PET-MAD-S 1.6 (machine-learned potential) run on NaCl-type scandium monosulfide (remark: without LO-TO splitting) finished: highest-frequency Γ mode without LO–TO splitting = 324 cm⁻¹
PBEsol run on Sr₂ZnN₂ (C2/m, No. 12) finished: V/N = 19 A^3/atom; vs lab value: Sr2ZnN2 (I4/mmm): volume = 19.24 Å³/atom (diffraction)
PBEsol run on Hg₃Mg₄Se₇ (R3, No. 146) finished: directional harmonic mean hole mass ⟨1/m_h*⟩⁻¹ = 0.276 m₀, VRH shear modulus G = 14.42 GPa, polycrystalline Young's modulus (Hill) = 39.36 GPa, C11 = 72.42 GPa, C12 = 38.78 GPa, C13 = 34.53 GPa
HISS run on SnSi₂P₃ (P1, No. 1) (remark: doubtful) finished: electron band mass = 0.29 m₀
r2SCAN run on Ti2N2O (I4/mmm) finished: mass density = 3.280 g/cc, mean nearest-neighbour distance = 1.888 Å, unit-cell parameter a = 3.771 Å, unit cell dimension c = 9.953 Å, mean bond length between the Ti site and its 5 nearest neighbours = 1.965 Å
PBEsol run on K₃BiSe₄ (C2/m, No. 12), cell parameters taken from Ag₃BiSe₄ (remark: without LO-TO splitting) finished: highest-frequency Γ mode without LO–TO splitting = 341 cm⁻¹
rev-vdW-DF2 run on LaPtPb₃ (I4mm, No. 107) finished: density of states N(E) averaged over approximately E_F ± 0.2 eV = 0.411 states/eV per atom
WC run on Hf₂AlC (R3̄m, No. 166) finished: ΔE_f = -0.7 eV atom⁻¹
PBEsol run on Ca₄Sc₄Ga₂O₁₃ (I4̄2m, No. 121) finished: ε_s = 7
LDA run on gamma-GaSe (R3m), +2% uniaxial strain along [1-100], other dimensions held finished: elastic strain energy = 2.712 meV/atom, longitudinal stress in uniaxial tension (+) or compression (−) = 1.980 GPa
PBEsol run on Cs4Cd2SeS3 (Cm) finished: bulk modulus B_0 = 21 GPa
PBEsol run on NaPS2 (R3m) finished: V/N = 18 A^3/atom
HSE06 run on FeRhSi₂ (P4/mmm, No. 123), cell parameters taken from FeCoSi₂ (remark: without LO-TO splitting) finished: highest-frequency Γ mode without LO–TO splitting = 440 cm⁻¹
r2SCAN run on cesium hexafluorotantalate (Fm3̄m, No. 225) (remark: doubtful: two programs disagree under PBEsol) finished: mean bond length between the Cs site and its 6 nearest neighbours = 3.018 Å
r2SCAN run on ZrV₅W₂ (I4/mmm, No. 139) finished: density of states N(E) averaged over approximately E_F ± 0.2 eV = 1.490 states/eV per atom
PBEsol run on TaPt2Ag (P4/mmm), on the lattice of HfPt2Ag finished: density of states N(E) averaged over approximately E_F ± 0.2 eV = 0.642 states/eV per atom, Fermi velocity averaged over the Fermi surface = 4.063 10⁵ m/s, isotropically averaged Drude plasma energy = 4.516 eV, intraband plasma energy for polarisation parallel to the basal plane = 4.576 eV, Drude ħω_p (c-axis component) = 4.394 eV, ρ × λ (directional average) = 11.51 10⁻¹⁶ Ω m²